DFT results

tetragonal Mg4GeS5 [I4, tetragonal]; DFT (LDA); volume: 17.4 Å^3/atom
trigonal NbSi5C6 [P3m1, trigonal]; DFT-r2SCAN; volume: 11.0 Å^3/atom
monoclinic calcium metaantimonate [C2/m, monoclinic]; DFT-r2SCAN; volume: 14.0 Å^3/atom; vs experiment: CaSb2O6 (P-31m): volume = 13.27 Å³/atom (294 K, diffraction)
Ti4SnGeAs2Te4 [I-42m], at 1.5 GPa; rVV10; volume: 21.0 Å^3/atom
tetragonal SnGeO4 [P-42_1m, tetragonal]; BLYP; volume: 11.5 Å^3/atom
Na2SeI4 [I4/mmm]; DFT-HSE06; volume: 38.3 Å^3/atom
tetragonal MgLi2GeTe4 [I-4, tetragonal]; DFT-PBEsol; volume: 30.7 Å^3/atom
Cs2AgTaSe4 [Fddd], +1% uniaxial strain along [010]; DFT-r2SCAN; volume: 36.4 Å^3/atom